Simulation summary

With PBEsol, we obtain for ZrTa2C3 [P-3m1, trigonal] a lattice constant a of 3.189 Å and a lattice constant c of 7.828 Å.
With PBE, we obtain for the Cl_O defect in layered lithium cobalt dioxide [R-3m, rhombohedral] (substituted fraction x = 1/14) a lattice constant a of 2.894 Å, a lattice constant c of 14.30 Å, a mean distance from the doped site to its 6 nearest neighbours of 2.259 Å and a change in volume per atom of 5.396 %.
Calculations on calcium digermanide (CaGe2) [P-3m1, trigonal] with PBE yield a lattice constant a of 4.061 Å, a lattice constant c of 4.987 Å, a density of 4.321 g/cm³, a mean distance to the nearest neighbour of 2.733 Å and a mean distance from Ge to its 3 nearest neighbours of 2.570 Å.
Calculations on SiGe [P1, triclinic] with PBE yield a lattice constant a of 3.969 Å, a lattice constant b of 6.878 Å and a lattice constant c of 10.48 Å.
Calculations on the S_Se defect (3-fold site) in Mo6TlSe8 [R-3, rhombohedral] (substituted fraction x = 1/16) with PBEsol yield a lattice constant a of 9.471 Å, a lattice constant c of 12.04 Å, a mean distance from the doped site to its 3 nearest neighbours of 2.374 Å and a change in volume per atom of -0.664 %.
Calculations on SrAuSi3 [I4mm] with PBEsol yield a lattice constant a of 4.388 Å and a lattice constant c of 9.881 Å. As measured, it has a = 4.409, c = 9.947 Å.
With r2SCAN, we obtain for the W_Mo defect in LiMoC2 [R-3m, rhombohedral] (substituted fraction x = 1/7) a lattice constant a of 3.092 Å, a lattice constant c of 15.33 Å, a mean distance from the doped site to its 6 nearest neighbours of 2.099 Å and a change in volume per atom of 0.127 %.
With PBEsol, we obtain for Ta2NbSi6 [C222, orthorhombic] a lattice constant a of 4.769 Å, a lattice constant b of 8.263 Å and a lattice constant c of 6.566 Å.
Calculations on the N_O defect in α-quartz silicon(IV) oxide (16.7% N-doped) with PBEsol yield a lattice constant a of 4.957 Å, a lattice constant c of 5.469 Å and a mean distance from the doped site to its 2 nearest neighbours of 1.705 Å.
With PBE, we obtain for Si2GeSn [P3m1, trigonal] a lattice constant a of 4.115 Å, a lattice constant c of 6.800 Å, a density of 4.122 g/cm³, a mean distance to the nearest neighbour of 2.485 Å and a shortest distance between two atoms other than H of 2.440 Å.
With PBE, we obtain for Pb substituting for Tl in Tl2VCS [P-6m2] (7.14% Pb) a lattice constant a of 3.524 Å, a lattice constant c of 9.550 Å, a mean distance from the doped site to its 4 nearest neighbours of 2.719 Å and a change in volume per atom of 0.443 %.
Calculations on the Cd_In defect (site 2 of 2) in In5BN6 [P31m, trigonal] (substituted fraction x = 1/15) with LDA yield a lattice constant a of 5.797 Å, a lattice constant c of 5.384 Å, a mean distance from the doped site to its 4 nearest neighbours of 2.281 Å and a change in volume per atom of 0.126 %.
With r2SCAN, we obtain for the Zr_Ta defect in TaNb2P3 [Fdd2, orthorhombic] (16.7% Zr-doped) a lattice constant a of 4.724 Å, a lattice constant b of 14.17 Å, a lattice constant c of 11.49 Å, a mean distance from the doped site to its 6 nearest neighbours of 2.594 Å and a change in volume per atom of 1.021 %.
With PBE, we obtain for Hf2Mo2C3 [R3m, rhombohedral] a lattice constant a of 3.217 Å and a lattice constant c of 29.93 Å.
With PBEsol, we obtain for LaYAl2O6 [R32, rhombohedral] a lattice constant a of 5.321 Å and a lattice constant c of 12.88 Å.
Calculations on the Ag_Ni defect (site 1 of 4) in Ti4Ni4GeSi3 [Pm, monoclinic] (25% Ag-doped) with PBEsol yield a lattice constant a of 6.195 Å, a lattice constant b of 3.694 Å, a lattice constant c of 7.146 Å, a mean distance from the doped site to its 12 nearest neighbours of 2.724 Å and a change in volume per atom of 4.964 %.
Calculations on the Ga_Co defect in Co3PtSi4 [R3, rhombohedral] (substituted fraction x = 1/12) with PBEsol yield a lattice constant a of 6.395 Å, a lattice constant c of 7.942 Å, a mean distance from the doped site to its 13 nearest neighbours of 2.642 Å and a change in volume per atom of 2.504 %.
With PBE, we obtain for AlN [F-43m] a lattice constant a of 4.403 Å, a density of 3.189 g/cm³, a mean distance to the nearest neighbour of 1.907 Å and a shortest distance between two atoms of 1.907 Å. Experiment gives AlN (F-43m) a = 4.38 Å (zincblende). Experiment gives AlN (wurtzite, P63mc) a density of 3230 kg/m³ (300 K).
Calculations on GeSi3 [R3m] with PBEsol yield a lattice constant a of 3.880 Å, a lattice constant c of 18.99 Å, a density of 3.156 g/cm³, a mean distance to the nearest neighbour of 2.362 Å and a shortest distance between two atoms other than H of 2.349 Å.
With r2SCAN, we obtain for PtCuAsS2 [Cmc21] a lattice constant a of 3.767 Å, a lattice constant b of 15.83 Å and a lattice constant c of 5.871 Å. In the lab, PtCuAsS2 (Cmc21) shows a = 3.756, b = 15.876, c = 5.852 Å (diffraction, on the paper's own axes).
Calculations on tetragonal hafnium(IV) oxide with PBEsol yield a lattice constant a of 3.553 Å, a lattice constant c of 5.150 Å, a density of 10.75 g/cm³, a mean distance to the nearest neighbour of 2.051 Å and a shortest distance between two atoms of 2.051 Å. When HfO2 (tetragonal, P42/nmc) is measured, the density is 10 g/cm³.
Calculations on the Ir_Co defect in ZrCo2 [Fd-3m, cubic] (substituted fraction x = 1/16) with PBEsol yield a lattice constant a of 6.832 Å, a mean distance from the doped site to its 6 nearest neighbours of 2.472 Å and a change in volume per atom of 1.593 %.
With r2SCAN, we obtain for the I_Te defect (next to 1 Ag, 1 Al and 2 Cd) in AgCd2AlTe4 [Pmm2, orthorhombic] (substituted fraction x = 1/16) a lattice constant a of 4.654 Å, a lattice constant b of 9.123 Å, a lattice constant c of 6.356 Å, a mean distance from the doped site to its 4 nearest neighbours of 3.135 Å and a change in volume per atom of 1.559 %.
Calculations on AgBiO3 [R-3] with PBEsol yield a lattice constant a of 5.703 Å, a lattice constant c of 15.35 Å, a density of 8.409 g/cm³, a mean distance to the nearest neighbour of 2.172 Å and a mean distance from Ag to its 6 nearest neighbours of 2.419 Å. In experiments on it, a = 5.641, c = 16.118 Å (neutron powder diffraction) and the density is 8.18 g/cm³ (ilmenite-type, 296 K, from unit cell, neutron powder diffraction).
Calculations on hexagonal diamond Si [P63/mmc] with PBE yield a lattice constant a of 3.856 Å, a lattice constant c of 6.371 Å, a density of 2.275 g/cm³, a mean distance to the nearest neighbour of 2.366 Å and a mean distance from Si to its 4 nearest neighbours of 2.370 Å. In experiments on it, a = 3.8, c = 6.28 Å (δ, hP4, metastable, decompressed from β-Si). In experiments on Si (cubic, Fd-3m), the density is 2.328 g/cm³ (300 K).
With r2SCAN, we obtain for tetragonal TlInSe2 [I4/mcm] a lattice constant a of 8.177 Å, a lattice constant c of 6.905 Å, a density of 6.864 g/cm³, a mean distance to the nearest neighbour of 2.831 Å and a mean distance from In to its 4 nearest neighbours of 2.624 Å. When it is measured, a = 8.064, c = 6.833 Å (diffraction) and the density is 7.18 g/cm³ (tetragonal, single crystal, 293 K).
With r2SCAN, we obtain for the O_N defect (site 3 of 5) in Sc3InN4 [Pmmm, orthorhombic] (substituted fraction x = 1/16) a lattice constant a of 3.220 Å, a lattice constant b of 4.542 Å, a lattice constant c of 12.87 Å, a mean distance from the doped site to its 6 nearest neighbours of 2.352 Å and a change in volume per atom of -0.167 %.
Calculations on Zr2OsCu [P4/mmm, tetragonal] with PBE yield a lattice constant a of 3.259 Å and a lattice constant c of 6.631 Å.
Calculations on As substituting for S in Pb3S2Se [I4/mmm] (1 in 10) with r2SCAN yield a lattice constant a of 4.277 Å, a lattice constant c of 18.08 Å, a mean distance from the doped site to its 6 nearest neighbours of 2.978 Å and a change in volume per atom of -0.210 %.
With r2SCAN, we obtain for the Sb_S defect (site 1 of 2) in lithium bisulfide (LiHS) [Pmc2_1, orthorhombic] (substituted fraction x = 1/8) (remark: doubtful) a lattice constant a of 6.066 Å.
Calculations on RbO3Cl [R3m, rhombohedral] with PBE yield a lattice constant a of 6.067 Å and a lattice constant c of 9.215 Å. Experiment gives it a = 6.089, c = 8.174 Å (298 K, X-ray powder diffraction).
With PBEsol, we obtain for tetragonal strontium titanium trioxide [I4/mcm, tetragonal] a lattice constant a of 5.489 Å, a lattice constant c of 7.814 Å, a density of 5.177 g/cm³, a mean distance to the nearest neighbour of 2.085 Å and a mean distance from Sr to its 12 nearest neighbours of 2.753 Å. In the lab, it shows a = 5.507, c = 7.796 Å (50 K). In the lab, SrTiO3 (Pm-3m) shows a density of 5.117 g/cm³ (single crystal).